First-principles data

Within PBEsol, PbSiC2 in P3m1 (on the lattice of SnSiC2) (remark: without LO-TO splitting) is found to have a top optical phonon of 876 cm-1. Hg2Zn5S6Se in R3m was studied in SevenNet-l3i5 (machine-learned potential) (remark: without LO-TO splitting), where its top optical phonon equals 316 cm-1. In the lab, unstrained CuInO2 (3-layer polytype, R-3m) shows a highest zone-centre phonon of 678 cm⁻¹ (powder, Raman). Within PET-OMat-S+D3(BJ) (machine-learned potential), 3R-CuInO2 (-3% uniaxial strain along [0001]) (remark: without LO-TO splitting) is found to have a top optical phonon of 681 cm-1. In3GaN4 in P-43m was studied in MACE-MPA-0 (machine-learned potential) (remark: without LO-TO splitting), where its top optical phonon equals 585 cm-1. When PbTiO3 (tetragonal perovskite, P4mm) at ambient pressure is measured, the highest zone-centre phonon is 626.8 cm⁻¹ (ceramic, 300 K, unpolarised Raman). Within PBE, tetragonal perovskite PbTiO3 (at 8 GPa) (remark: without LO-TO splitting) is found to have a top optical phonon of 600 cm-1. Within PBE, TiCoCuAl in P4mm (remark: without LO-TO splitting) is found to have a top optical phonon of 309 cm-1. As measured, Na3PS4 (P-421c) has a highest zone-centre phonon of 570 cm⁻¹ (powder, 100 K, Raman). cubic Na3PS4 was studied in PBEsol (remark: without LO-TO splitting), where its top optical phonon equals 512 cm-1. Within PET-OMat-S (machine-learned potential), CdCrF4 in I4/mcm (remark: without LO-TO splitting) is found to have a top optical phonon of 446 cm-1. Within r2SCAN, Ge2Sn in P-3m1 (remark: without LO-TO splitting) is found to have a top optical phonon of 261 cm-1. Within PBEsol, Ta2O5 in Cmmm (-1% biaxial strain in the (001) plane) (remark: without LO-TO splitting) is found to have a top optical phonon of 901 cm-1. Within MACE-MPA-0 (machine-learned potential), Hf2ZrTiN4 in P2/m (remark: without LO-TO splitting) is found to have a top optical phonon of 538 cm-1. Within PBE, CaZnGeSe3 in P-6 (remark: without LO-TO splitting) is found to have a top optical phonon of 176 cm-1. Experiment gives unstrained GeO2 (rutile-type, P42/mnm) a highest zone-centre phonon of 873 cm⁻¹ (300 K, micro-Raman spectroscopy). rutile GeO2 (+2.25% biaxial strain in the (110) plane) was studied in PBE (remark: without LO-TO splitting), where its top optical phonon equals 752 cm-1. Na2Ga2S3Se in Pm was studied in PET-MAD-S 1.6 (machine-learned potential) (remark: doubtful: it relaxed to a cell whose proportions differ from the given one's by over 8%; without LO-TO splitting), where its top optical phonon equals 497 cm-1. Mg2CdZnO4 in Pm was studied in MACE-MPA-0 (machine-learned potential) (remark: without LO-TO splitting), where its top optical phonon equals 542 cm-1. Within EAM (force field), Fe3Co2Pt7 in P-4m2 (remark: without LO-TO splitting) is found to have a top optical phonon of 227 cm-1. rock-salt LaSb in Fm-3m (-1% biaxial strain in the (001) plane) was studied in PBE (remark: without LO-TO splitting), where its top optical phonon equals 126 cm-1. In experiments on GaSe (ε, P-6m2), the highest zone-centre phonon is 308 cm⁻¹ (298 K, A1' mode, Raman). GaSe in C2/m was studied in r²SCAN+D3(BJ) (remark: without LO-TO splitting), where its top optical phonon equals 308 cm-1. NiAl2 in Immm was studied in PBEsol (remark: without LO-TO splitting), where its top optical phonon equals 461 cm-1. Within MACE-MPA-0+D3(BJ) (machine-learned potential), InGaNAs in Cm (remark: without LO-TO splitting) is found to have a top optical phonon of 517 cm-1. Within MACE-MPA-0+D3(BJ) (machine-learned potential), Mg2GaAl3O8 in Cm (remark: without LO-TO splitting) is found to have a top optical phonon of 807 cm-1. Within PET-OMat-S (machine-learned potential), LiAlSe2 in R-3m (remark: without LO-TO splitting) is found to have a top optical phonon of 395 cm-1. Within rigid-ion Morse (force field), BaCaTiSnO6 in I-4 (remark: without LO-TO splitting) is found to have a top optical phonon of 847 cm-1. Al4PAs2Sb in Cm (on the lattice of Ga4PAs2Sb) was studied in PBE (remark: without LO-TO splitting), where its top optical phonon equals 397 cm-1. InAlAsSb in Pmm2 was studied in PBEsol (remark: without LO-TO splitting), where its top optical phonon equals 323 cm-1. PbBr2 in Cmce (-0.5% biaxial strain in the (001) plane) was studied in rev-vdW-DF2 (remark: without LO-TO splitting), where its top optical phonon equals 146 cm-1. KErH2 in P-3m1 was studied in PBEsol (remark: without LO-TO splitting), where its top optical phonon equals 933 cm-1. Within SevenNet-0 (machine-learned potential), K2CoNiO4 in P-3m1 (remark: without LO-TO splitting) is found to have a top optical phonon of 453 cm-1. Within PBE+D3, LiAlI4 in P-4m2 (remark: doubtful: it relaxed to a cell whose proportions differ from the given one's by over 8%; without LO-TO splitting) is found to have a top optical phonon of 295 cm-1. Zn6SeS2Te3 in P31m was studied in Stillinger-Weber (force field) (remark: without LO-TO splitting), where its top optical phonon equals 412 cm-1. In2AlSb3 in P3m1 was studied in r2SCAN (remark: without LO-TO splitting), where its top optical phonon equals 318 cm-1. When GaSb (zinc blende, F-43m) is measured, the highest zone-centre phonon is 225.6 cm⁻¹ (Raman scattering). wurtzite GaSb in P6_3mc was studied in SevenNet-0 (machine-learned potential) (remark: without LO-TO splitting), where its top optical phonon equals 183 cm-1.